First-principles data

Formula	Space group	Case	Theory	Remark	Result	measured
ZnWO4	P2/c	-2.4% uniaxial strain along [001]	DFT-r2SCAN	-	static dielectric constant 17.0	unstrained ZnWO4 (P2/c): static permittivity 16.6
Ga2SeTe2	Cc	-	DFT-PBEsol	without LO-TO splitting	highest zone-center phonon 266 cm-1	-
RbNaCdO2	C2/m, monoclinic	-	DFT-r2SCAN	-	mean distance from Rb to its nearest neighbour 2.715 Å	-
BaZrO3	P6_3/mmc, hexagonal	-	DFT-r2SCAN	without LO-TO splitting	highest zone-center phonon 827 cm-1	BaZrO3 (cubic perovskite, Pm-3m): highest zone-centre phonon 520 cm⁻¹ (ceramic, IR spectroscopy)
Sr2Au3Ga	Pmm2, orthorhombic	-	PET-OMat-S (machine-learned potential)	without LO-TO splitting	highest zone-center phonon 173 cm-1	-
Ir2Ni2GeSi	P4mm, tetragonal	-	DFT-PBEsol	without LO-TO splitting	highest zone-center phonon 437 cm-1	-
PtLiZn	I4mm	-	DFT (LDA)	-	formation energy -0.48 eV/atom	-
Rb4HCl2Br	P2/m	+1% uniaxial strain along [100], other dimensions held	DFT-r2SCAN	-	lowest optical phonon at the zone centre (negative if imaginary) 36.60 cm⁻¹	-
Ga2AlBP4	P3m1, trigonal	+1.5% equibiaxial strain in (10-10)	PET-MAD-S 1.6 (machine-learned potential)	without LO-TO splitting	highest zone-center phonon 674 cm-1	-
Li3RhO4	Cmmm, orthorhombic	+2% equibiaxial strain in (010)	revPBE0	-	volume 9.2 Å³/atom	-
alpha-Li2O	-	uniaxial [001] strain of -1%	DFT-PBEsol	-	lowest optical phonon at the zone centre (negative if imaginary) 456.6 cm⁻¹; mean lattice thermal conductivity at 300 K 22.01 W/(m K); lattice thermal conductivity across the c axis at 300 K 22.25 W/(m K); lattice thermal conductivity along the c axis at 300 K 21.52 W/(m K); mean lattice thermal conductivity at 300 K with a single isotope of each element 22.79 W/(m K)	-
MnCuF6	R-3, rhombohedral	-	DFT-PBEsol	not the ground state	formation energy -2.01 eV/atom	-
TaPt	R-3m	-	WC	doubtful: it includes the strain energy of another functional's geometry	energy relative to the P4/mmm structure 301.9 meV/atom	-
MoB2	Pmmn	-	BEEF-vdW	-	elastic Debye temperature 864.6 K	MoB2 (phase not stated): Debye temperature 534 K (calorimetric, low-temperature heat capacity)
BaGa4Si3	P4/mmm, tetragonal	-	DFT-r2SCAN	-	calculated band gap 0.00 eV	-
kotulskite (PdTe)	-	uniaxial [0001] strain of -2.25%	DFT-r2SCAN	-	density of states within about 0.2 eV of the Fermi level 0.507 states/eV per atom; mean Fermi velocity 5.904 10⁵ m/s; energy relative to the unstrained cell 3.503 meV/atom; uniaxial stress, positive in tension -2.428 GPa	-